{"formula": "BiZn32Ta15O72", "sg": "#143", "xc": "DFT (r2SCAN)", "volume [Å³ per atom]": 11.0}
{"formula": "La23AgAl72", "sg": "P-6m2", "xc": "DFT-PBEsol", "volume [Å³ per atom]": 21.5}
{"formula": "Al2SbP", "sg": "I-42d", "xc": "r2SCAN+rVV10", "volume [Å³ per atom]": 24.4}
{"formula": "Ba2CuO2I", "sg": "P21/m", "xc": "r2SCAN+rVV10", "volume [Å³ per atom]": 27.9, "experiment": "volume = 28.10 Å³/atom (diffraction)"}
{"formula": "FeCo3", "sg": "#221", "xc": "DFT (r2SCAN)", "volume [Å³ per atom]": 11.1}
{"formula": "Ba2Ni2Ga", "sg": "#166", "xc": "r2SCAN+rVV10", "volume [Å³ per atom]": 28.0}
{"formula": "Sn2Se5", "sg": "#1", "xc": "r2SCAN+rVV10", "volume [Å³ per atom]": 26.6}
{"formula": "Fe11Si5", "sg": "#221", "xc": "DFT (r2SCAN)", "volume [Å³ per atom]": 10.6}
{"formula": "CdInSbTe", "sg": "#160", "xc": "r2SCAN+rVV10", "volume [Å³ per atom]": 34.7}
{"formula": "CrTaO4", "sg": "#109", "xc": "DFT (r2SCAN)", "volume [Å³ per atom]": 10.9}
{"formula": "LiCN", "sg": "#62", "xc": "DFT (r2SCAN)", "volume [Å³ per atom]": 17.5, "experiment": "volume = 17.69 Å³/atom (diffraction)"}
{"formula": "Cs3Ag3Bi2", "sg": "R-3m", "xc": "r2SCAN+rVV10", "volume [Å³ per atom]": 37.3}
{"formula": "La2PS", "sg": "R-3m", "xc": "r2SCAN+rVV10", "volume [Å³ per atom]": 26.5}
{"formula": "Rb2Sb4S7", "sg": "#14", "xc": "DFT (r2SCAN)", "volume [Å³ per atom]": 29.5, "experiment": "volume = 28.39 Å³/atom (diffraction)"}
{"formula": "Y9Ga5S21", "sg": "P63", "xc": "DFT (r2SCAN)", "volume [Å³ per atom]": 21.2}
{"formula": "ZrTa9Si6N2", "sg": "#38", "case": "treated as non-magnetic", "xc": "DFT (r2SCAN)", "volume [Å³ per atom]": 14.5}